First-principles data

According to rev-vdW-DF2, Ge<sub>3</sub>TeCl<sub>4</sub> [C2, #5] has a magnetization M of 0.00 Bohr magnetons per atom.

According to r2SCANh, Ba<sub>3</sub>N<sub>2</sub>(CN<sub>2</sub>)<sub>2</sub> [C2/m, #12] has a maximum on-site magnetic moment of 0.26 μ_B, a μ<sub>0M</sub> of 0.00 T and an energy gain of the FM state over the most stable alternative spin configuration of -256 meV per magnetic atom.

According to r2SCAN+U, Na<sub>3</sub>Fe<sub>2</sub>O<sub>5</sub> [P2<sub>1</sub>, #4] has a calculated minimum direct energy gap of 0.42 eV.

According to DD-r2SCANH with spin-orbit coupling, BaAl2Te4 [I422] has a calculated energy band gap of 2.46 eV.

At the hybrid DFT (HSE06) level, CoFe<sub>3</sub>O<sub>6</sub> [Cm, #8] shows a calculated minimum direct energy gap of 2.65 eV, a density of 4.92 g/cm3 and an energy relative to competing phases of 49 meV per atom.

At the hybrid DFT (HSE06) level, SnO<sub>2</sub> [Cmmm, #65] shows an atomic volume of 12.2 Å³/atom. Experimentally, SnO2 (P42/mnm) has a volume of 11.97 Å³/atom (diffraction).

At the DFT (r2SCAN) level, Ga<sub>2</sub>ZrTe<sub>4</sub> [P-3m1, #164] shows an atomic volume of 32.1 Å³/atom.

At the DFT (r2SCAN) level, TlCuMn<sub>3</sub>S<sub>4</sub> [Cmme, #67] shows a density of 4.43 g/cm3, an energy relative to competing phases of 60 meV per atom and a cohesive energy (E<sub>coh</sub>) of 3.87 eV per atom.

At the a test of r2SCAN+U's magnetic order (no splitting calculated) level, Y2NiFeO6 [P21/c] shows a HSE06-calculated average altermagnetic (AM) splitting of opposite-spin bands of 0.000 eV.

According to DFT (r2SCAN), ScNi<sub>5</sub> [P6/mmm, #191] has an elastic shear modulus of 86 GPa and an E-modulus of 221 GPa.

At the hybrid DFT (HSE06) level, MnCrO<sub>4</sub> [I4<sub>1</sub>md, #109] shows a HSE06 band gap of 1.04 eV.

At the PBEsol+DMFT at 600 K, paramagnetic level, FeO2 [P2/c] (double counting: following, kelvin: 600) shows a charge gap of the paramagnetic DMFT solution of 0.8 eV, a max. long-lived local moment m<sub>z</sub> (DMFT, PM phase) of 4.5 μ_B and a largest equal-time local moment ⟨m_z²⟩^(1/2) from dynamical mean-field theory (DMFT) of 4.56 μ_B.

At the DFT (r2SCAN) level, CdThF<sub>6</sub> [Pmma, #51] shows a magnetization M of 0.00 Bohr magnetons per atom.

According to DFT (r2SCAN), Li<sub>4</sub>TeO<sub>5</sub> [I4/m, #87] has an E<sub>f</sub> of -1.89 eV per atom.

According to r2SCAN+U, Sr<sub>2</sub>CoFeO<sub>6</sub> [I4/mmm, #139] has a density of 5.62 g/cm3 and a density of states at the Fermi energy of 0.116 per eV per atom.

According to r2SCANh, BPS<sub>3</sub> [R-3, #148] has an E<sub>f</sub> of -0.41 eV per atom.

According to DFT-PBE, Ge<sub>3</sub>B<sub>4</sub>O<sub>8</sub>Te<sub>4</sub> [I-4, #82] has an E<sub>f</sub> of -1.47 eV per atom.

According to DFT (r2SCAN), Li<sub>13</sub>Ni<sub>2</sub>N<sub>4</sub> [P3m1, #156] has an E<sub>f</sub> of -0.34 eV per atom.

According to DFT (r2SCAN), GdMgAl4 [F-43m] has a magnetization M of 1.35 Bohr magnetons per atom.

According to r2SCAN+U, Sr<sub>3</sub>Cr<sub>2</sub>O<sub>5</sub> [Immm, #71] has a density of 5.16 g/cm3.

At the r2SCAN+U level, Sm<sub>4</sub>Fe<sub>3</sub>TiO<sub>12</sub> [P-1, #2] shows a density of 7.09 g/cm3 and an energy relative to competing phases of 1 meV per atom.

At the DFT (LDA) level, V<sub>5</sub>S<sub>4</sub> [I4/m, #87] shows an atomic volume of 13.2 Å³/atom. As measured, it has a volume of 14.47 Å³/atom (diffraction).

At the DFT (r2SCAN) level, HfTi<sub>2</sub>Nb<sub>4</sub>P [Cmcm, #63] shows a density of 8.09 g/cm3, a cohesive energy (E<sub>coh</sub>) of 6.05 eV per atom and a density of states at the Fermi energy of 0.98 per eV per atom.

At the hybrid DFT (HSE06) level, Li<sub>2</sub>SiN<sub>2</sub> [Pna2<sub>1</sub>, #33] shows a calculated minimum direct energy gap of 6.02 eV.

At the HSE06+D3 level, FeF<sub>3</sub>·2H<sub>2</sub>O [C2/m, #12] shows an atomic volume of 9.8 Å³/atom.

At the DFT (r2SCAN) level, NaSiBO<sub>4</sub> [Pca2<sub>1</sub>, #29] shows a magnetization M of 0.00 Bohr magnetons per atom.

At the DFT (r2SCAN) level, BaPdPtSb2 [I4/mmm] shows a magnetization M of 0.00 Bohr magnetons per atom.

At the hybrid DFT (HSE06) level, Hf(TeO<sub>3</sub>)F<sub>2</sub> [P-1, #2] shows a calculated energy band gap of 5.48 eV.

According to r2SCAN+U, BaTiO<sub>3</sub> [Cmc2<sub>1</sub>, #36] has an atomic volume of 18.9 Å³/atom. Measurements on BaTiO3 (R3m) find a volume of 12.85 Å³/atom (diffraction).

At the an optimally tuned hybrid (PBE-based) level, Cs<sub>2</sub>PbZnF<sub>6</sub> [Fm-3m, #225] shows a tuned fraction of short-range exact exchange of 38.4 % and a WF spread Ω for the orbital used to tune the hybrid of 1.03 Å².

According to DFT (r2SCAN), CeMg8Ni [Immm] has a maximum on-site magnetic moment of 0.85 μ_B, a μ<sub>0M</sub> of 0.05 T, an abs(P(E<sub>F</sub>)) of 29 % and an energy gain of the FM state over the most stable alternative spin configuration of 4 meV per magnetic atom.

At the DFT (r2SCAN) level, CsGaS<sub>2</sub>-mC16 shows an E<sub>f</sub> of -1.25 eV per atom.